Within r²SCAN+U, MnTi3O8 in C2/m (remark: the magnetic order is undecided) is found to have a maximum local magnetic moment of 2.66 μB, a spontaneous magnetization of 0.23 T and an energy of the lowest non-ferromagnetic order relative to the ferromagnetic state of 0.0 meV per magnetic atom.

Within DFT-HSE06, Al2SiSe in I-42d is found to have a magnetization M of 0.00 μB/atom.

Ga3Rh2Ru2Ti2 in I4/mmm, #139 was studied in DFT-r2SCAN, where its magnetization M equals 0.00 μB/atom.

Within r²SCAN+rVV10, Bi5As11O23 in P1, #1 is found to have a bulk modulus of 29 GPa.

Within DFT-r2SCAN, Mg4Ca3Si4 in Immm, #71 is found to have a magnetization M of 0.00 μB/atom.

Within DFT-r2SCAN, Hf5Hg3N3 in P3m1 is found to have an E_form of -1.09 eV atom⁻¹.

The (100) surface of MgO in Fm-3m (against: Si) was studied in HSE06, as a correction to r²SCAN+rVV10, where its HSE06 ionisation potential (IP) equals 6.09 eV and its electron affinity χ calculated with HSE06 equals -0.59 eV. Measurements on it find an ionisation energy of 6.7 eV (rock-salt, (100) face). Measurements on MgO (Fm-3m) find an electron affinity of 0.85 eV.

CO2 (carbon dioxide) in P4_2/mnm, #136 was studied in DFT-HSE06, where its computed direct gap E_g^dir equals 8.96 eV.

ZrO2 (zirconium(IV) oxide) in P2_1/m, #11 was studied in DFT-HSE06, where its computed band gap equals 5.62 eV. In experiments on ZrO2 (P21/c), the band gap is 5.5 eV.

Within DFT-r2SCAN, CaSrBN2F in R3m, #160 is found to have a ρ_calc of 3.15 g/cc, an energy relative to competing phases of 116 meV/atom and an atomisation energy per atom of 5.38 eV atom⁻¹.

BeAu14Ni43Si in P3, #143 was studied in DFT-r2SCAN, where its computed band gap equals 0.00 eV.

Within DFT-r2SCAN, CoMnO2 in R-3m is found to have an E_form of -1.48 eV atom⁻¹.

Within DFT-r2SCAN, CsBaRu4As4 in P4/mmm is found to have an E_form of -0.66 eV atom⁻¹.

the AcSi2(11-22) surface in P6/mmm, #191 was studied in r²SCAN+rVV10, where its γ_surf equals 0.91 J/m^2.

Within PBE0, Ca15RhO32 in I4/mmm, #139 is found to have a computed band gap of 4.00 eV.

Within DFT-r2SCAN, the V11S16(001) surface in P-1, #2 is found to have a r2SCAN energy change on adsorption of H2O without dissociation of -0.69 eV.

TaBiO3 in Fd-3m, #227 was studied in DFT-r2SCAN, where its ρ_calc equals 9.71 g/cc, its energy relative to competing phases equals 266 meV/atom, its atomisation energy per atom equals 5.91 eV atom⁻¹ and its electronic density of states at the Fermi level N(E_F) equals 0.43 per eV per atom.

Within r²SCAN, for its lowest face, ZrHf3C3N in Pm-3m, #221 is found to have an E_surf of 1.73 J/m^2 and a Φ of 3.26 eV.

TaY3O7 in C222_1, #20 was studied in DFT-r2SCAN, where its ρ_calc equals 6.35 g/cc, its energy relative to competing phases equals -12 meV/atom and its atomisation energy per atom equals 7.37 eV atom⁻¹.

CaV3O4 in Cmmm was studied in r²SCAN+U, where its bulk modulus equals 166 GPa.

Within DFT-r2SCAN, MgTe (magnesium telluride) in P4_2/mnm, #136 is found to have a ρ_calc of 3.59 g/cc, an energy relative to competing phases of 33 meV/atom and an atomisation energy per atom of 3.02 eV atom⁻¹. In experiments on MgTe (phase not stated), the cohesive energy is 2.86 eV per atom (heats of formation). In experiments on MgTe (wurtzite, P63mc), the density is 3.86 g/cm³ (calculated density).

Within DFT-HSE06, RhAlF6 in R-3, #148 is found to have a computed direct gap E_g^dir of 4.38 eV.

Ba4GeO3 in Cmcm, #63 was studied in DFT-r2SCAN, where its bulk modulus equals 53 GPa.

the ZrPbO4(100) surface in P2/c, #13 was studied in DFT-r2SCAN, where its γ_surf equals 1.37 J/m^2.

Ge2Si5H2 in Aem2, #39 was studied in r²SCAN+D4, where its average volume per atom equals 20.6 Å³/atom.

NiRaO3 in P6_3/mmc, #194 was studied in r²SCAN+U, where its surface energy weighted by Wulff facet area fractions equals 0.87 J/m^2, its Wulff area fraction of the main facet family equals 70 %, its flatness of the Wulff polyhedron equals 1, its Wulff shape elongation equals 2.43, its degree of sphericity of the equilibrium crystal habit equals 0.85 and its formation energy of a 5-nanometer particle equals -1.708 eV atom⁻¹.

W4Na15O20 in P-1, #2 was studied in r²SCAN+U, where its ρ_calc equals 4.84 g/cc and its energy relative to competing phases equals 31 meV/atom.

Within DFT-r2SCAN, ZrMn2O6 in Pbcn, #60 is found to have a ρ_calc of 5.59 g/cc, an energy relative to competing phases of 14 meV/atom and an atomisation energy per atom of 5.82 eV atom⁻¹.

Within PBE0, Zr4AgSr23O32 in Cmmm, #65 (remark: the magnetic order is undecided) is found to have a magnetization M of 0.02 μB/atom.

Within DFT-HSE06, PbCa2F6 in P-6, #174 is found to have a computed direct gap E_g^dir of 5.14 eV.

The (101) surface of SrMgO2 in Pnma was studied in DFT-r2SCAN, where its γ_surf equals 1.01 J/m^2.

Ba7Sr9(O2)16 in P1 was studied in DFT-r2SCAN, where its ρ_calc equals 5.03 g/cc and its atomisation energy per atom equals 4.60 eV atom⁻¹.